Computed values

- rhombohedral Li8HfO6 in R-3, no. 148: r²SCAN theoretical bandgap energy 6.05 eV
- NdRhIn2 in Cmcm: r²SCAN (remark: 4f moments left out) net magnetic moment μ 0.00 μB/atom
- monoclinic ThTi2O6 in C2/m, no. 12: r²SCAN+rVV10 V/N 12.8 Å3/atom [experiment: volume = 12.86 Å³/atom (diffraction)]
- tetragonal CsCu2S2(103) in I4/mmm, no. 139: GGA-PBE work function 3.97 eV
- nitrogen-doped ZnSe with a dopant concentration of 10^16.5 cm⁻³, annealed at 550 °C after growth at 550 °C, an anion share of 0 and a hydrogen partial pressure of 10^0 bar: VASP (PBEsol) base-10 logarithm of the hole concentration per cm³ 16.47, acceptor ionization energy 0.0820 eV
- orthorhombic Sm2Al6H in Amm2, no. 38: r²SCAN mass per unit volume 4.69 g/cm3, D(EF) 0.141 per eV per atom
- defect configuration 356298 of a hexagonal BN monolayer, formed by introducing 2 carbon and 1 silicon atoms and removing 1 boron and 1 nitrogen atoms: our DFT code (PBEsol) E − E_start -0.65 eV
- niobium-doped WS2 with a dopant concentration of 10^20.7 cm⁻³, grown at 800 °C and anion share 0.8: HSE06 defect energies in mass action base-10 logarithm of the hole concentration per cm³ 20.70, thermodynamic supersaturation 0.183 eV
- cubic perovskite BaMoO3: r²SCAN mass per unit volume 7.01 g/cm3, decomposition energy (negative if stable) -33 meV/atom, cohesive energy per atom 5.88 eV/atom, D(EF) 0.31 per eV per atom [experiment: density = 7.079 g/cm³ (perovskite type, X-ray cell volume)]
- hexagonal ScAlN2 in P63mc, no. 186: r²SCAN+rVV10 ΔHf -1.75 eV/atom
- Ba2IrI2 in R-3m: vdW-DF3-opt2 (remark: the magnetic order is undecided) net magnetic moment μ 0.20 μB/atom
- hexagonal WO3 in P63cm, no. 185: r²SCAN+rVV10 ΔHf -2.31 eV/atom [experiment: WO3 (monoclinic, P21/c): formation enthalpy = -842.7 kJ/mol, or -2.184 eV/atom (298 K)]
- Cu2WS4 in P-42m: HSE theoretical bandgap energy 2.17 eV [experiment: Cu2WS4 (I-42m): band gap = 2.1 eV (powder, diffuse reflectance)]
- Li2Al3TaO8 in R-3m, (01-12) surface: r²SCAN surface energy 1.35 J/m^2
- ZnSiCl in P-3m1, (0001) surface: r²SCAN+rVV10 surface energy 0.11 J/m^2
- tetragonal Nb4N5 in I4/m, no. 87: r²SCAN mass per unit volume 7.24 g/cm3, decomposition energy (negative if stable) 26 meV/atom, cohesive energy per atom 6.75 eV/atom, D(EF) 0.20 per eV per atom